Computed values

When MnNb2O6 (Pbcn) is measured, the volume is 11.73 Å³/atom (diffraction). According to r2SCAN+D3, MnNb2O6 in Pbcn (remark: D3 may have made this false) has a volume of 11.6 Å^3/atom.

According to DFT-r2SCAN, TiAu2 in I4/mmm has a formation enthalpy of -0.48 eV per atom.

According to r2SCAN with independent particles and HSE06's gap, where absorption reaches 1 per μm, Ba3Dy2P4S16 in Pbcn (on the r2SCAN structure) (remark: 4f levels left out) has a calculated optical gap E_opt of 3.58 eV.

Measurements on Bi2S3 (Pnma) find a = 11.322 Å (powder X-ray diffraction, on the paper's own axes). At the DFT (LDA) level, bismuthinite (Bi2S3) in Pnma shows a unit-cell edge length a of 11.012 Å, a cell parameter along the b axis of 3.940 Å and a c of 10.833 Å.